1. PuSe in Pm-3m: DFT (PBEsol) a-axis lattice constant 3.516 Å, density 12.34 g/cm³, average nearest-neighbor distance ⟨dNN⟩ 3.045 Å
2. SbN9 in R-3, under 2 GPa pressure: HSE06+D3 a-axis lattice constant 7.044 Å, cell parameter along the c axis 18.87 Å, density 3.045 g/cm³, average nearest-neighbor distance ⟨dNN⟩ 1.259 Å, d_min(Sb–first shell) 2.150 Å, distance from Sb to its farthest first-shell neighbor 2.150 Å
3. SrV2MoO8 in C2/m, (010) plane strained biaxially by -0.75%: r2SCAN meta-GGA a-axis lattice constant 9.533 Å, b 5.583 Å, cell parameter along the c axis 6.708 Å, density 3.846 g/cm³, average nearest-neighbor distance ⟨dNN⟩ 1.805 Å, d_min(Mo–first shell) 1.964 Å
4. TiTaMoIr in F-43m: r2SCAN meta-GGA a-axis lattice constant 6.306 Å, density 13.70 g/cm³, average nearest-neighbor distance ⟨dNN⟩ 2.730 Å
5. POF in P21: rVV10 a-axis lattice constant 4.529 Å, b 4.402 Å, cell parameter along the c axis 4.935 Å, density 2.345 g/cm³, average nearest-neighbor distance ⟨dNN⟩ 1.630 Å, conventional unit-cell parameter β 108.2 deg
6. WMo2 in P-1: r2SCAN meta-GGA a-axis lattice constant 2.739 Å, b 5.245 Å, cell parameter along the c axis 6.884 Å, density 13.17 g/cm³, average nearest-neighbor distance ⟨dNN⟩ 2.735 Å
7. Ta3B4 in Immm, +1.5% uniaxial strain along [001]: r2SCAN meta-GGA a-axis lattice constant 3.129 Å, b 3.274 Å, cell parameter along the c axis 14.23 Å, density 13.35 g/cm³, average nearest-neighbor distance ⟨dNN⟩ 2.076 Å, d_min(B–first shell) 1.830 Å [observed: Ta3B4 (Immm): a = 3.133 Å (on the paper's own axes); unstrained Ta3B4 (Immm): density = 13.6 g/cm³ (given as specific gravity)]
8. Ga4TeSe3 in Pm: HSE06+D3 a-axis lattice constant 6.650 Å, b 3.846 Å, cell parameter along the c axis 8.607 Å, density 5.023 g/cm³, average nearest-neighbor distance ⟨dNN⟩ 2.478 Å
9. Ga3Al2P4As in R3m, (0001) plane strained biaxially by +1%: HSE06 hybrid DFT a-axis lattice constant 3.933 Å, cell parameter along the c axis 47.49 Å, density 3.618 g/cm³, average nearest-neighbor distance ⟨dNN⟩ 2.378 Å, d_min(Ga–first shell) 2.369 Å, distance from Ga to its farthest first-shell neighbor 2.456 Å
10. In2Al3AsSb4 in R3m: r2SCAN meta-GGA a-axis lattice constant 4.412 Å, cell parameter along the c axis 53.95 Å, density 4.780 g/cm³, average nearest-neighbor distance ⟨dNN⟩ 2.642 Å
11. Eu2AuZn2Sb3 in P63/mmc, under 0.5 GPa pressure: DFT (PBEsol) a-axis lattice constant 4.584 Å, cell parameter along the c axis 22.07 Å, density 8.244 g/cm³, average nearest-neighbor distance ⟨dNN⟩ 2.819 Å, mean distance between the europium site and the 12 closest atoms 3.366 Å
12. TiNbCo6 in Fm-3m: r2SCAN meta-GGA a-axis lattice constant 7.145 Å, density 9.002 g/cm³, average nearest-neighbor distance ⟨dNN⟩ 2.526 Å
13. Pt10SeS7 in P1: r2SCAN meta-GGA a-axis lattice constant 4.501 Å, b 6.457 Å, cell parameter along the c axis 10.80 Å, density 12.16 g/cm³, average nearest-neighbor distance ⟨dNN⟩ 2.359 Å
14. V2MoSe6 in P-1: r²SCAN+rVV10 a-axis lattice constant 6.635 Å, b 7.429 Å, cell parameter along the c axis 8.168 Å, density 6.080 g/cm³, average nearest-neighbor distance ⟨dNN⟩ 2.440 Å
15. Sc2PSe in Pmmn: r2SCAN meta-GGA a-axis lattice constant 3.797 Å, b 5.365 Å, cell parameter along the c axis 7.704 Å, density 4.229 g/cm³, average nearest-neighbor distance ⟨dNN⟩ 2.613 Å, d_min(P–first shell) 2.573 Å
16. GaB3N4 in Imm2, under 2 GPa pressure: r²SCAN+D3(BJ) a-axis lattice constant 2.638 Å, b 12.70 Å, cell parameter along the c axis 4.733 Å, density 3.313 g/cm³, average nearest-neighbor distance ⟨dNN⟩ 1.498 Å, d_min(B–first shell) 1.348 Å
17. ScFe2Ga4 in I4/mmm, at 8 GPa: DFT (PBEsol) a-axis lattice constant 6.184 Å, cell parameter along the c axis 4.881 Å, density 7.748 g/cm³, average nearest-neighbor distance ⟨dNN⟩ 2.485 Å, d_min(Fe–first shell) 2.441 Å, distance from Fe to its farthest first-shell neighbor 2.542 Å
18. Sn2Te3 in R-3m: r²SCAN+rVV10 a-axis lattice constant 4.232 Å, cell parameter along the c axis 30.83 Å, density 6.461 g/cm³, average nearest-neighbor distance ⟨dNN⟩ 2.995 Å, d_min(Sn–first shell) 2.959 Å, distance from Sn to its farthest first-shell neighbor 3.136 Å
19. In2B4PSb5 in P3m1, (0001) plane strained biaxially by +0.75%: r²SCAN+rVV10 a-axis lattice constant 3.509 Å, cell parameter along the c axis 24.47 Å, density 5.808 g/cm³, average nearest-neighbor distance ⟨dNN⟩ 2.306 Å, d_min(B–first shell) 2.095 Å, distance from B to its farthest first-shell neighbor 2.351 Å
20. Sc2Ni2Ge3 in Cmcm, -0.5% biaxial strain in the (001) plane: r2SCAN meta-GGA a-axis lattice constant 3.915 Å, b 16.95 Å, cell parameter along the c axis 6.586 Å, density 6.464 g/cm³, average nearest-neighbor distance ⟨dNN⟩ 2.474 Å, d_min(Ni–first shell) 2.338 Å
21. Mo3VSe3Te5 in P3m1, under 1.5 GPa pressure: r²SCAN+rVV10 a-axis lattice constant 3.448 Å, cell parameter along the c axis 26.80 Å, density 7.303 g/cm³, average nearest-neighbor distance ⟨dNN⟩ 2.616 Å, d_min(Se–first shell) 2.483 Å, distance from Se to its farthest first-shell neighbor 2.550 Å
22. MgRuCuZn in Pmmm, (001) plane strained biaxially by +1.2%: r2SCAN meta-GGA a-axis lattice constant 3.429 Å, b 4.034 Å, cell parameter along the c axis 4.019 Å, density 7.595 g/cm³, average nearest-neighbor distance ⟨dNN⟩ 2.642 Å, d_min(Zn–first shell) 2.642 Å
23. niobium monoxide in I-4m2: r2SCAN meta-GGA (remark: doubtful) a-axis lattice constant 2.799 Å, cell parameter along the c axis 6.436 Å
24. Ag5PdAl in P1, under 12 GPa pressure: r2SCAN meta-GGA a-axis lattice constant 4.735 Å, b 4.854 Å, cell parameter along the c axis 4.866 Å, density 10.48 g/cm³, average nearest-neighbor distance ⟨dNN⟩ 2.704 Å, d_min(Pd–first shell) 2.659 Å